Computed values

Calculations on a (100) thin film of AuBr3K (slab thickness of about 11 Å, surface indexed in the ordered cell) with DFT-HSE06 yield an EA of 5.1 eV. With DFT-HSE06, we obtain for CaCuGa2Pt (I-4m2) a calculated E_g of 0.0 eV. With DFT (LDA), we obtain for a neutral B_i center in CaPt2 (P6_3/mmc) (36-atom host supercell) a mean density of states in a window of roughly ±0.4 eV centred on E_F of 0.530 states/eV per atom. Calculations on a (100) thin film of Ca2MgPt2 (≈9-Å-thick layer) with DFT-HSE06 (remark: doubtful) yield a mean density of states in a window of roughly ±0.2 eV centred on E_F of 0.357 states/eV per atom. With HISS, we obtain for a substitutional B impurity at the Zn site in a sheet of zinc molybdate (ZnMoO4) (1/6 substitution) (remark: doubtful) an ionization energy of 6.9 eV. With DFT-r2SCAN, we obtain for a Sc_Ca center in perovskite calcium titanate (Pnma) (sublattice concentration 1/8) an a-axis length of 5.459 Å, a cell length b of 7.602 Å, a lattice constant c of 5.322 Å, an average distance from the dopant site to its 8 nearest neighbors of 2.346 Å and a relative variation of the volume per atom of -0.891 %. Calculations on Cs2SnZn2Te4 (C2/m) with DFT-r2SCAN yield a ΔE_f of -0.8 eV atom⁻¹. With BEEF-vdW, we obtain for TiWCo4Ru2Al4 (Pmm2) a mean density of states in a window of roughly ±0.4 eV centred on E_F of 0.541 states/eV per atom, a spin polarization ratio near the Fermi energy of 22.44 % and a largest local magnetic moment (spin contribution) of 1.053 Bohr magnetons. With DFT-r2SCAN, we obtain for the (110) surface of NbVCo2 (P4/mmm) (3.9 Å film) (remark: doubtful) a calculated E_g of 0.0 eV. Calculations on Heusler YAu2In (Fm-3m) with SevenNet-l3i5 (machine-learned potential) yield a ΔE_f of -0.7 eV atom⁻¹. With SevenNet-l3i5 (machine-learned potential), we obtain for an As_Se center (next to 3 Cr and 1 In) in CoCr4InSe8 (I-4m2) (sublattice concentration 1/16) a ΔE_sub of 0.9 eV. With DFT-HSE06, we obtain for As3MgRh6Si (P-6m2) a bulk modulus B_0 of 210 GPa. Calculations on 2H-VSe2 (P63/mmc) with r2SCAN+D3(BJ)-ATM yield a total magnetic moment per atom of 0.3 μ_B/atom. With PET-OMAD-S (machine-learned potential), we obtain for AuS3SrY (P2_1/m) a bulk modulus B_0 of 55 GPa. Calculations on a neutral As_In center in AsIn2La5 (I4/mcm) (vs. pure elements, 32 atoms/cell) with DFT-PBEsol yield an E_form of -1.5 eV. Calculations on BaMo2O6 (C2/m) with DFT-PBEsol (remark: doubtful) yield a m_h* (harmonic average over directions) of 1.715 m₀. With HSE06+D3, we obtain for InAlCl6 (C2) a volume per atom of 25 Å³/atom. Calculations on ilmenite nickel titanate (R-3) with TASK (remark: not the ground state) yield a largest local magnetic moment (spin contribution) of 1.671 Bohr magnetons. In experiments on it, the ordered moment is 2.25 μB (powder, for Ni, neutron diffraction). With DFT-r2SCAN, we obtain for γ-Nb4N3 (I4/mmm) an a-axis length of 4.396 Å and a lattice constant c of 8.616 Å. In the lab, Nb4N3 (I4/mmm) shows a = 4.386, c = 8.683 Å (γ). Calculations on ReS3SeW (Cm) with HSE06+D3(BJ) yield a calculated E_g of 0.0 eV. Calculations on a neutral Se-on-S antisite (site 2 of 3) in a sheet of NbWS3Se (36-atom cell, from the pure elements) with PET-MAD-S 1.6 (machine-learned potential) yield an E_form of 0.4 eV. Calculations on Pb5S2Se3(010) (Immm) (film thickness 12.1 Å) with DFT (LDA) yield an EA of 3.6 eV. With DFT-PBEsol, we obtain for a (100) thin film of Au2PdSn6 (thickness ≈ 10 Å, indices referred to the ordered cell, In substituted for the outermost Sn) an electron work function of 4.3 eV. Calculations on a neutral Vac_Pd center (site 6 of 7) in Pd13Pt2 (P-1) (30-atom supercell, Pd-rich conditions) with DFT-PBEsol yield an E_form of 1.4 eV. Calculations on a 2D form of CoI3 (C2/m) (3L) with rVV10 (remark: doubtful) yield a m_h* (harmonic average over directions) of 2.482 m₀. Calculations on a neutral Pt-on-Al antisite in Pt6PdAl (P4/mmm) (32-atom cell) with TPSS yield a mean density of states in a window of roughly ±0.4 eV centred on E_F of 1.040 states/eV per atom. Calculations on a neutral Vac_Ga center (site 3 of 6) in AlGa6N7 (Cm) (vs. pure elements, 28 atoms/cell) with DFT-PBEsol yield an E_form of 7.5 eV. Calculations on a neutral O vacancy in AsOF (Pna21) (24-atom cell, from the pure elements) with DFT (LDA) (remark: doubtful: it includes the strain energy of another functional's geometry) yield an E_form of 3.5 eV. With DFT-PBEsol, we obtain for a (110) thin film of barium vanadium sulfide (≈11 Å thick, S → O substitution at the outermost S sites) a mean density of states in a window of roughly ±0.2 eV centred on E_F of 0.497 states/eV per atom, a spin polarization ratio near the Fermi energy of 68.06 % and a largest local magnetic moment (spin contribution) of 0.444 Bohr magnetons. Calculations on the (11-20) surface of Nb2C (P-3m1) (7.8 Å film) with DFT (LDA) yield a mean density of states in a window of roughly ±0.2 eV centred on E_F of 0.621 states/eV per atom. Calculations on FH2K3(100) (Immm) (film thickness 9.7 Å) with r2SCAN+rVV10 yield an EA of 0.5 eV. Calculations on Br4FrNbO (C2) with DFT-r2SCAN yield an a-axis length of 13.43 Å, a cell length b of 4.143 Å and a lattice constant c of 8.636 Å.